Computed values

When In₂AlGa₅As₈ [Cm] is calculated with PET-OMat-S (machine-learned potential), the volume is 25 Å³/atom. When HfGeSi₄N₈ [Pm] is calculated with DFT (PBEsol), the volume is 12 Å³/atom. When K₂BiPb₃ [R3̄m] is calculated with DFT (PBEsol), the volume is 35 Å³/atom. When beta-quartz GeO2 [P6222] is calculated with DFT (PBE), the volume is 17 Å³/atom. Experiment gives GeO2 (P42/mnm) a volume of 9.22 Å³/atom (diffraction). We ran DFT (PBEsol) on cubic SrSnO3 [Pm-3m] and found that its volume is 13 Å³/atom. In the lab, SrSnO3 (Pnma) shows a volume of 13.07 Å³/atom (diffraction). We ran MACE-MPA-0 (machine-learned potential) on LuScO₃ [P3m1] and found that its volume is 12 Å³/atom. When GeHf₂O₆ [C2] is calculated with MACE-MPA-0 (machine-learned potential), the volume is 17 Å³/atom. When wurtzite SnC [P6₃mc] is calculated with PET-OMat-S (machine-learned potential), the volume is 16 Å³/atom. We ran GFN1-xTB (tight binding) on Al₂Ga₄P₃As₃ [P1] and found that its volume is 23 Å³/atom. When AlB2-type TaB₂ is calculated with PET-MAD-S 1.6 (machine-learned potential), the volume is 9 Å³/atom. Measurements on it find a volume of 8.81 Å³/atom (diffraction). We ran DFT (PBEsol) on CsNaH2O2 [Pm] and found that its volume is 18 Å³/atom. When Sn₃CSi₁₂ [I4̄m2] is calculated with DFT (LDA), the volume is 20 Å³/atom. We ran DFT (PBE) on In₂AlGaO₆ [R3] and found that its volume is 11 Å³/atom. We ran DFT (LDA) on Sr₂Pb₂As₃Cl₃ [Cm] and found that its volume is 27 Å³/atom. When LiCaMg₃B₃N₆ [R3̄m] is calculated with DFT (PBEsol), the volume is 11 Å³/atom. When Au₂AgSn [Cmcm] is calculated with DFT (PBEsol), the volume is 19 Å³/atom. When ThCr2Si2-type ScCo₂Si₂ is calculated with SevenNet-0 (machine-learned potential), the volume is 14 Å³/atom. When Hf₃NbN₄ [Pm3̄m] is calculated with DFT (PBEsol), the volume is 11 Å³/atom. When wurtzite GaN [P63mc] is calculated with MACE-MPA-0 (machine-learned potential), the volume is 12 Å³/atom. In experiments on it, the volume is 11.52 Å³/atom (diffraction). We ran DFT (r2SCAN) on Al₂B₄PN₅ [C222] and found that its volume is 8 Å³/atom. We ran PET-OMat-S (machine-learned potential) on AuCu2AsSe3S [Cm] and found that its volume is 23 Å³/atom. When chalcopyrite CuInS2 [I-42d] is calculated with MACE-MPA-0+D3(BJ) (machine-learned potential), the volume is 21 Å³/atom. In the lab, CuInS2 (I-42d) shows a volume of 21.20 Å³/atom (diffraction). We ran DFT (r2SCAN) on wurtzite CdS [P6₃mc] and found that its volume is 25 Å³/atom. When it is measured, the volume is 25.12 Å³/atom (diffraction). We ran DFT (PBEsol) on ordered Zr₀.₅Ti₀.₅Si₂ [Amm2] and found that its volume is 15 Å³/atom. When WTiSi₂ [Imm2] is calculated with DFT (PBEsol), the volume is 14 Å³/atom. We ran DFT (LDA) on cubic perovskite BaSnO₃ (remark: doubtful: the pseudopotential, basis or grid may have caused an error) and found that its volume is 14 Å³/atom. In the lab, BaSnO3 (Pm-3m) shows a volume of 13.87 Å³/atom (diffraction). When ordered Mg₀.₅Hg₀.₅S [P4̄m2] is calculated with PET-OMat-S+D3(BJ) (machine-learned potential), the volume is 24 Å³/atom. We ran PBE+D3(BJ) on Rb2Sn2O3 [R-3m] and found that its volume is 23 Å³/atom. When it is measured, the volume is 23.07 Å³/atom (diffraction). When Hf₄TiCrN₆ [Cmmm] is calculated with PET-OMat-S (machine-learned potential), the volume is 11 Å³/atom. We ran MACE-MPA-0 (machine-learned potential) on NiCu₅ [P4/mmm] and found that its volume is 12 Å³/atom. We ran PET-MAD-S 1.6 (machine-learned potential) on GaTaO₄ [I4₁/amd] and found that its volume is 11 Å³/atom. When MgCdTiSnO₆ [R3] is calculated with DFT (PBE), the volume is 12 Å³/atom.